crystal	space group	case	method	remark	result	observed
cassiterite (SnO2)	-	-	PBE	without LO-TO splitting	top optical phonon 705 cm⁻¹	highest zone-centre phonon = 779.2 cm⁻¹ (rutile, powder, Raman)
ordered Ga0.5Al0.5As	No. 26	-	HSE06@PBE	-	computed band gap 1.78 eV	-
SnZr2Sr3O9	No. 123	-	PBE	-	hole mass (harmonic mean over directions) 1.372 m_e; shear modulus (Hill average) 88.66 GPa; Young's modulus (Hill average) 222.0 GPa; elastic constant C11 298.2 GPa; elastic constant C12 72.99 GPa	-
NiFe7	No. 12	under biaxial strain of +2% in the (001) plane, other dimensions fixed	PET-OMat-S (machine-learned potential)	-	energy relative to the unstrained cell 10.23 meV/atom; mean in-plane stress, positive in tension 6.994 GPa	-
ScSi2TaO8	No. 119	-	PBEsol	doubtful	hole mass (harmonic mean over directions) 2.491 m_e	-
CaCu5-type Ni5La	-	-	PBEsol	-	lattice constant a 4.922 Å; lattice constant c 3.921 Å; density 8.727 g/cm³; mean distance to the nearest neighbour 2.491 Å; shortest distance from La to its first shell of neighbours 2.842 Å; longest distance from La to its first shell of neighbours 3.146 Å	a = 5.016 Å (295 K, neutron powder diffraction), density = 8.3 g/cm³ (CaCu5 type, X-ray density from lattice constants)
perovskite-type NbRbO3	No. 38	-	PBEsol	-	lattice constant a 3.982 Å; lattice constant b 5.794 Å; lattice constant c 5.823 Å; density 5.596 g/cm³; mean distance to the nearest neighbour 2.079 Å	a = 3.991, b = 5.822, c = 5.864 Å (300 K, diffraction, on the paper's own axes)
GaAgSeTe	No. 9	-	PW91	doubtful: the gap is so narrow that the bands may be inverted	hole mass (harmonic mean over directions) 0.088 m_e	-
TiVSi2	No. 47	-	MACE-MPA-0 (machine-learned potential)	-	shear modulus (Hill average) 57.94 GPa; Young's modulus (Hill average) 154.1 GPa	-
MoAs2	No. 12	[001], [010] shear strain component = +3.6%	r²SCAN	-	density of states within about 0.2 eV of the Fermi level 0.319 states/eV per atom; energy relative to the unstrained cell 5.146 meV/atom; shear stress 2.688 GPa	-
MnFePtNi	Pmmm	+1.5% uniaxial strain along [001]	PBEsol	-	volume 12.3 Å³ per atom	-
ordered ZrMo0.5W0.5Fe4	No. 156	-	PBEsol	doubtful	computed band gap 0.00 eV	-